* monoclinic Ba$_2$LaTaO$_6$ in C2/m: GGA-PBEsol V/N 16.0 Å³/atom
* SrAl2ZrO6 in P4/mmm: MACE-MPA-0 (machine-learned potential) V/N 10.3 Å³/atom
* zinc-blende cadmium monosulfide in F$\bar{4}$3m, at p = 6 GPa: r2SCAN+D3(BJ) V/N 23.1 Å³/atom [experiment: CdS (F-43m) at ambient pressure: volume 24.81 Å³/atom (diffraction)]
* hexagonal SiGe in P$\bar{6}$m2: LDA V/N 20.6 Å³/atom
* monoclinic GeSiN$_2$O in P2$_1$, +2.25% (100) biaxial strain: GGA-PBE V/N 13.6 Å³/atom
* HfTiSi2 in Pmn21: SevenNet-0 (machine-learned potential) V/N 16.1 Å³/atom
* monoclinic Ge$_3$Si$_3$N$_8$ in Pm, +1.6% (001) biaxial strain: r²SCAN V/N 11.6 Å³/atom
* tetragonal LiZnPS$_4$ (lithium zinc thiophosphate) in I$\bar{4}$, -1.5% (001) biaxial strain: GGA-PBEsol V/N 20.6 Å³/atom [experiment: unstrained LiZnPS4 (I-4): volume 20.96 Å³/atom (diffraction)]
* orthorhombic Cr$_2$GeO$_4$F$_2$ in Pnma: GGA-PBEsol (remark: not the ground state) V/N 10.9 Å³/atom
* alpha-cristobalite SiO2 in P41212: MACE-MPA-0 (machine-learned potential) V/N 15.5 Å³/atom [experiment: volume 14.40 Å³/atom (338 K, diffraction)]
* trigonal Sn$_2$GeSe$_6$ in P$\bar{3}$1m, +2.4% (0001) biaxial strain: MACE-MPA-0+D3(BJ) (machine-learned potential) V/N 24.7 Å³/atom
* monoclinic Pb$_7$Bi$_4$Se$_{13}$ in C2/m, under uniaxial strain of +1% in the [100] direction: GFN1-xTB (tight binding) V/N 26.1 Å³/atom [experiment: unstrained Pb7Bi4Se13 (C2/m): volume 28.80 Å³/atom (300 K, diffraction)]
* trigonal Sn$_2$S$_3$Se in P3m1: PET-OMAD-S+D3(BJ) (machine-learned potential) V/N 21.8 Å³/atom
* orthorhombic HgZn$_3$S$_2$Se$_2$ in Pmm2: r²SCAN V/N 22.6 Å³/atom
* tetragonal Sr$_2$ZrSnO$_6$ in P4mm: r2SCAN+rVV10 V/N 13.7 Å³/atom
* MgCdZn2O4 in P3m1, +2.25% biaxial strain in the (0001) plane: GGA-PBE V/N 13.7 Å³/atom
* cubic Na3SbSe4 in I-43m, -2.4% biaxial strain in the (001) plane: PBE+D3(BJ) V/N 24.2 Å³/atom [experiment: unstrained Na3SbSe4 (I-43m): volume 26.38 Å³/atom (diffraction)]
* trigonal LaBiIn$_2$O$_6$ in P$\bar{3}$m1, -0.8% (0001) biaxial strain: GGA-PBEsol V/N 15.2 Å³/atom
* monoclinic Y$_2$Sc$_3$AlN$_6$ in Cm: GGA-PBE V/N 12.2 Å³/atom
* ScHfMo2Ga2 in Amm2, +1.5% uniaxial strain along [010]: GGA-PBEsol V/N 17.2 Å³/atom
* orthorhombic TaNbP$_2$ in Imm2, Imm2 atomic arrangement with 50% mixed pairs: GGA-PBE V/N 15.9 Å³/atom
* ZnO in P42/mnm: LDA V/N 11.8 Å³/atom [experiment: ZnO (P63mc): volume 11.90 Å³/atom (293 K, diffraction)]
* cubic V$_6$Ni$_{16}$Si$_7$ in Fm$\bar{3}$m: GGA-PBE V/N 11.6 Å³/atom
* monoclinic Sn$_4$AsF$_4$Cl in Cm, at p = 3 GPa: LDA V/N 17.8 Å³/atom